monoclinic BiNaO6TiZr (space group Cm, monoclinic) by PBE -> static dielectric constant 19; vs lab value: BiNaO6TiZr (alloy, R3c): static permittivity = 274 (295 K, LCR meter)
tetragonal BrClCs2 (space group P4/mmm, tetragonal) by r2SCAN -> static dielectric constant 8
rhombohedral GeMg2O6Si (space group R3, rhombohedral) by LDA -> static dielectric constant 10
orthorhombic AlIn3P4 (space group Amm2, orthorhombic) by PBEsol (remark: doubtful) -> static dielectric constant 13
AuCl (space group I41/amd) by PBEsol -> static dielectric constant 6
AlBN2 (space group P-4m2) by PBE -> static dielectric constant 11
orthorhombic Ag2CsI3 (space group Cmcm, orthorhombic) by PBEsol -> static dielectric constant 8
SnGeF4 (space group C2221) by PBE (remark: doubtful) -> static dielectric constant 20
Zn4Te3S (space group P-43m) by PBEsol (remark: doubtful) -> static dielectric constant 11
tetragonal H4Li2Pt (space group I4/mmm, tetragonal) by PBE -> static dielectric constant 10
tetragonal SSe2TeZn4 (space group I-42m, tetragonal) by PBEsol (remark: doubtful) -> static dielectric constant 11
monoclinic La2O6ScY (space group Pm, monoclinic) by PBE -> static dielectric constant 18